Calculated properties

Crystal	Symmetry	System	experiment	Functional	Remark	Result
SrTiV<sub>2</sub>O<sub>8</sub>	P-3m1	using the SrHfV<sub>2</sub>O<sub>8</sub> cell parameters	-	HSE06	-	⟨d<sub>NN</sub>⟩ 1.801 angstrom; average Ti-site bond length (6 nearest neighbors) 1.960 angstrom
Ag2CdSiS4	Pmn21	-	band gap 2.56 eV (powder, diffuse reflectance)	B1WC	-	calculated electronic band gap 2.13 eV
NbRu2Al	Fm-3m	+1.6% uniaxial strain along [001], other dimensions held	-	r²SCAN	-	⟨d<sub>NN</sub>⟩ 2.679 angstrom; minimum distance from Ru to its nearest neighbors 2.679 angstrom; maximum first-shell Ru–neighbour separation r<sub>max</sub> 2.679 angstrom
In<sub>3</sub>GaPSb<sub>3</sub>	Pm	-	-	r²SCAN	-	cell parameter a 7.688 angstrom; cell parameter along the b axis 4.450 angstrom; lattice parameter c 7.729 angstrom; ρ 5.401 g/cc; ⟨d<sub>NN</sub>⟩ 2.633 angstrom; β (conventional cell) 109.6 °
ordered Zn<sub>0.25</sub>Hg<sub>0.75</sub>Te	R3m	-	-	Stillinger-Weber (force field)	-	volume 32.2 A^3/atom
MnTa<sub>2</sub>O<sub>6</sub>	C2/m	-	-	r²SCAN50	-	magnetic moment per atom 0.56 Bohr magnetons per atom
Na2Li2CaP2	R-3m	-2.4% uniaxial strain along [1-100], other dimensions held	-	PBEsol	doubtful	average ε<sub>∞</sub> 7.777; zero-frequency electronic refractive index (directional average) 2.789
Al<sub>2</sub>NP	Pmn2<sub>1</sub>	under biaxial strain of -2% in the (001) plane	-	r²SCANh	-	calculated lowest direct bandgap 1.229 eV
FeCu<sub>2</sub>Al<sub>4</sub>	I4/mmm	-	-	HSE06	-	calculated electronic band gap 0.00 eV
CdLaAg<sub>2</sub>	R-3m	-	-	mBEEF	-	formation energy -0.33 eV per atom
BaPtSn<sub>2</sub>Si	I4mm	-	-	r²SCAN+SOC	-	density of states within about 0.4 eV of the Fermi energy 0.300 states/eV per atom; excess enthalpy over a mechanical mixture of I4mm BaPtSn<sub>3</sub> and I4mm BaPtSi<sub>3</sub> 22.68 meV/atom
TaNbCuAl3	R3m	-1% uniaxial strain along [1-100]	-	HISS	-	strain energy 1.552 meV/atom; uniaxial stress (tension positive) -3.367 GPa
TiAs	P-6m2	under biaxial strain of -3% in the (0001) plane	-	LDA	without LO-TO splitting	maximum zone-center phonon frequency (no LO-TO splitting) 312 cm⁻¹
BaWF<sub>6</sub>	Fm-3m	-	-	LDA	-	B<sub>0</sub> 61 GPa
BaSrGa<sub>2</sub>Sn<sub>2</sub>	P4mm	-	-	r²SCAN	-	ρ<sub>0λ</sub> along c 65.56 10⁻¹⁶ Ω m²
Rb<sub>2</sub>AuCuSe<sub>2</sub>	C2/m	-	-	PBEsol	-	static dielectric constant ε<sub>0</sub> 8.6